compound & space group & case & functional & remark & calculated largest energy gap near the Fermi level [eV] & calculated highest occupied to lowest unoccupied eigenvalue gap [eV] & observed \\
\hline
PbSe & I4/mmm & Au$_{\mathrm{Pb}}$, 6.25% Au doping, +1% biaxial strain in the (001) plane & PBE & - & 0.481 & 0.000 & undoped PbSe (cubic, Fm-3m): band gap 0.27 eV (300 K) \\
GaAl$_5$N$_6$ & P3m1 & - & HSE06@PBE & - & 4.158 & 4.158 & - \\
MgZn$_2$O$_3$ & Cm & Cd$_{\mathrm{Zn}}$ (site 2 of 4), on 1 of 12 sublattice sites & HSE06@PBE & - & 3.113 & 3.113 & MgZn2O3 (alloy, P63mc): band gap 3.99 eV (film, optical transmission) \\
Al$_2$GaN$_3$ & I4/mmm & O$_{\mathrm{N}}$ (next to 2 Al and 4 Ga), on 1 of 15 sublattice sites & r2SCAN & - & 3.112 & 0.000 & Al2GaN3 (alloy, P63mc): band gap 4.87 eV (film, optical transmittance and reflectance) \\
wurtzite BP & P63mc & Ge substituting for P, 1 in 18 & LDA & - & 0.773 & 0.000 & undoped BP (sphalerite): band gap 2.1 eV (298 K, approximate) \\
tetragonal BaTiO$_3$ & P4mm & -2.4% biaxial strain in the (001) plane & PBE & - & 1.892 & 1.892 & unstrained BaTiO3 (tetragonal, P4mm): band gap 3.3 eV \\
CoSbS & P213 & - & B3LYP & - & 2.009 & 2.009 & CoSbS (Pbca): band gap 0.69 eV (polycrystal, Arrhenius slope of the intrinsic resistivity above 700 K) \\
ordered Mg$_{0.5}$Hg$_{0.5}$F$_2$ & Cmmm & neutral Li$_{\mathrm{i}}$, biaxial ε$_∥$ = -0.8% on (100) ≡ {110}_tet, 24 atoms/cell & PBE+D3(BJ) & - & 1.991 & 0.000 & - \\
Sc3Al2GaN6 & R3 & neutral N vacancy (site 2 of 4), 24-atom cell & r2SCAN+D3(BJ) & - & 1.124 & 0.476 & - \\
GaBP$_2$ & P3m1 & - & HSE06@PBE & doubtful & 1.111 & 1.111 & - \\
rock-salt PbTe & - & - & HSE06 & - & 1.112 & 1.112 & band gap 0.31 eV (rock salt, 300 K) \\
ordered MgS$_{0.5}$Se$_{0.5}$ & R3m & neutral V$_{\mathrm{S}}$ (site 2 of 2), 32-atom host supercell & HSE03 & - & 1.877 & 1.877 & - \\
marcasite-type RuSb$_2$ & - & - & HSEsol & - & 0.518 & 0.518 & band gap 0.29 eV (marcasite, single crystal, electrical resistivity) \\
B3 TiC & - & As$_{\mathrm{C}}$, on 1 of 16 sublattice sites & WC & - & 0.252 & 0.000 & - \\
ordered Mg$_{0.8}$Zn$_{0.2}$O & C2/m & F$_{\mathrm{O}}$ (next to 4 Mg and 2 Zn), 6.67% F doping & PBE+D3 & - & 3.061 & 0.000 & - \\
ordered Cd$_{0.5}$Hg$_{0.5}$I$_2$ & P$\bar{4}$m2 & Te$_{\mathrm{I}}$ (next to 2 Cd), 6.25% Te doping & PBE+D3(BJ) & - & 1.057 & 0.000 & - \\